compound	symmetry	case	functional	remark	result	experimental value
Mg2ZnBeTe4	#7	-	hybrid DFT (HSE06)	-	p-type Fermi surface complexity factor calculated with the HSE06 hybrid functional 1.1; HSE06 hole effective mass along the lightest direction 0.67 m0; m_h* in the heaviest direction (HSE06) 0.82 m0; smallest HSE06 direct gap between the top two valence bands near the band edge 0.02 eV; assured hole Fermi surface complexity factor (HSE06) 1.1; assured DOS mass m_d* for holes from HSE06 0.82 m0	-
silicon dioxide (SiO2)	#2	-	hybrid DFT (HSE06)	-	calculated bandgap energy 7.48 eV	SiO2 (P3221): optical gap = 8.5 eV (the onset of absorption, not the exciton's peak, at 80 K, by optical absorption, on a single crystal)
molybdenum sulfide selenide (MoSeS)	#156	(11-20) face	r2SCAN+rVV10	-	specific surface energy 1.95 J m-2	-
CoIrSi	#62	-	DFT (r2SCAN)	-	largest atom-resolved magnetic moment 1.01 Bohr magnetons; magnetic polarization J 0.00 T; absolute spin polarisation at the Fermi level 0.00 %; energy advantage of parallel spin alignment over the best alternative arrangement -10 meV per magnetic atom	-
Sc5Zr5N4	P-3m1	(10-16) surface	DFT (r2SCAN)	-	work function φ 3.22 eV	-
CdV2O4(OH)2	#62	-	DFT (r2SCAN)	-	E_form -1.95 eV atom⁻¹	-
RbW3Te3	#176	-	r2SCAN+rVV10	-	total magnetic moment per atom 0.00 Bohr magnetons per atom	-
Pd16BeBi7	P-1	-	DFT-PBEsol	-	E_form -0.26 eV atom⁻¹	-
SrLa3Cr2Ru2O12	P1	-	DFT (r2SCAN)	-	largest atom-resolved magnetic moment 2.29 Bohr magnetons; magnetic polarization J 0.15 T; absolute spin polarisation at the Fermi level 100 %	-
(112) LiTa3Os4 surface	#123	-	DFT (r2SCAN)	-	specific surface energy 3.07 J m-2	-
Co47Si23BH	#6	-	DFT (r2SCAN)	-	E_form -0.28 eV atom⁻¹	-
TaNb2AuC2S	#187	-	DFT (r2SCAN)	-	total magnetic moment per atom 0.00 Bohr magnetons per atom	-
(20-23) Os3B4 surface	#194	-	DFT (r2SCAN)	-	specific surface energy 3.13 J m-2	-
Ni2RuSi3	#25	-	DFT (r2SCAN)	the magnetic order is undecided	total magnetic moment per atom 0.04 Bohr magnetons per atom	-
SrLaBiTe	P4/mmm	-	r2SCAN+rVV10	-	total magnetic moment per atom 0.00 Bohr magnetons per atom	-
ZnMo2O4	#15	-	DFT (r2SCAN)	-	calculated E_g (direct) 0.97 eV	-
(310) Ca2Cu2Al surface	#71	-	DFT (r2SCAN)	-	work function φ 3.29 eV	-
(010) TiPt2Zn surface	#59	-	DFT (r2SCAN)	-	work function φ 4.61 eV	-
InAlI3	P21/c	-	DFT (r2SCAN)	-	modulus of rigidity (G) 4 GPa; E-modulus 10 GPa	-
SrSi2S5	#122	-	DFT (r2SCAN)	-	V/N 23.8 Å³ per atom	-
Pt3Ru2IrO12	#65	-	DFT (r2SCAN)	the magnetic order is undecided	total magnetic moment per atom 0.00 Bohr magnetons per atom	-
NaErPd6O8	Pm-3	-	hybrid DFT (HSE06)	4f levels left out	calculated bandgap energy 0.50 eV	-
Cs4Rb8Cu12V7SbO32	#160	-	DFT (r2SCAN)	-	modulus of rigidity (G) 13 GPa; E-modulus 33 GPa	-
Rb4W4O13	#123	-	DFT (r2SCAN)	-	V/N 13.7 Å³ per atom	-